compound; symmetry; system; method; remark; volume [Å³/atom]; measured
LiMg2; P63/mmc; -; DFT-PBEsol; -; 21.4; -
Ga₂PAs; No. 31; +2.4% uniaxial strain along [010]; DFT-PBEsol; -; 21.6; -
BST 50/50 (BaSrTi₂O₆); No. 38; -1.5% uniaxial strain along [001]; rigid-ion Morse (force field); doubtful; 12.4; -
ZrTi5N6; C2/m; -; DFT-PBE; -; 10.1; -
TaVN2; Amm2; +1.6% biaxial strain in the (001) plane; DFT-PBE; -; 10.1; -
Hf₃TiO₈; No. 21; -; DFT-PBEsol; -; 13.2; -
PdAuAgBi; R-3m; -; DFT-PBE; -; 19.8; -
D023 HfAl3; I4/mmm; +1% biaxial strain in the (110) plane; DFT-r2SCAN; -; 17.1; -
WMoSe₂Te₂; No. 187; +1.2% biaxial strain in the (0001) plane; PBE+D3(BJ); -; 22.2; -
SnMoS3Se; P3m1; -; r2SCAN+D3(BJ); -; 20.7; -
MnBiFe2O6; R3; at 3 GPa; DFT-PBE; -; 11.3; -
Ga₄TeSe₃; No. 10; -; PBE+D3(BJ); -; 25.9; -
CoNi₃Si₄; No. 6; +3% biaxial strain in the (010) plane; PET-OMAD-S (machine-learned potential); -; 11.8; -
indium sulphide (In₂S₃); No. 9; -; MACE-MPA-0+D3(BJ) (machine-learned potential); -; 25.0; In2S3 (R-3c): volume = 21.83 Å³/atom (diffraction)
InBe₄Au₃; No. 146; -; DFT-r2SCAN; -; 13.6; -
Zn₂SSe; No. 8; -; DFT-PBEsol; -; 20.8; -
Fe₃PtNi₃; No. 160; -2.4% biaxial strain in the (0001) plane; DFT-PBE; -; 11.9; -
FeCoNi; No. 107; -2% biaxial strain in the (100) plane; DFT-PBE; -; 11.0; -
tetragonal lead titanium oxide; No. 99; -0.75% uniaxial strain along [110]; revPBE; -; 14.7; unstrained PbTiO3 (P4mm): volume = 12.66 Å³/atom (90 K, diffraction)
Hf₂Nb₂CN₃; No. 6; -0.75% biaxial strain in the (001) plane; DFT-PBEsol; -; 11.0; -
ZrTi₂N₃; No. 63; -; DFT-PBEsol; -; 10.3; -
Ti₂W₃Cu; No. 5; at 12 GPa; DFT-PBEsol; -; 14.5; -
SnGeSi; No. 25; -; DFT-PBEsol; -; 25.4; -
TiO2; P3121; -; rigid-ion Morse (force field); -; 19.2; TiO2 (P42/mnm): volume = 10.38 Å³/atom (diffraction)